First-principles data

W3Ir (Pm-3n) was studied in r2SCAN meta-GGA, where its atomic volume equals 16 Å³/atom. Cd₂Mg₄S₅Se (P3m1) was studied in PET-OMat-S (machine-learned potential), where its Voigt–Reuss–Hill shear modulus equals 17.67 GPa, its Young's modulus (Voigt–Reuss–Hill average) equals 47.60 GPa, its elastic stiffness c11 equals 75.96 GPa, its elastic stiffness c12 equals 43.15 GPa, its elastic stiffness c13 equals 35.26 GPa and its elastic stiffness c33 equals 86.41 GPa. Within revTPSS, SnBr2 (P-3m1) (remark: doubtful: it includes the strain energy of another functional's geometry) is found to have an energy difference ΔE with respect to the Pnma phase of 32.36 meV per atom. VSe (P6₃/mmc) (ε_biax = -2% in the (0001) plane) was studied in r2SCAN meta-GGA (remark: not the ground state), where its spin polarisation in the vicinity of the Fermi level equals 49.60 %, its maximum spin magnetic moment on a single atom equals 2.704 Bohr magnetons, its strain-induced change in total energy equals 7.481 meV per atom and its average in-plane stress (σxx + σyy)/2 (tensile > 0) equals -3.163 GPa. Within PET-OMat-S (machine-learned potential), VRe (P2₁/m) (applied [010]–[100] shear of +3%) is found to have a strain-induced change in total energy of 5.085 meV per atom and a shear stress component of 3.815 GPa. Within HSE06 hybrid DFT, In2O3 (Cmc21) is found to have a calculated smallest direct gap of 2.710 eV. Experimentally, In2O3 (cubic bixbyite, Ia-3) has a band gap of 2.7 eV (single crystal, photoemission). Within DFT (PBEsol), Mn5Ga (Cmmm) is found to have a B0 of 225 GPa. Within MACE-MPA-0 (machine-learned potential), HfSn3O8 (C222) is found to have an atomic volume of 14 Å³/atom.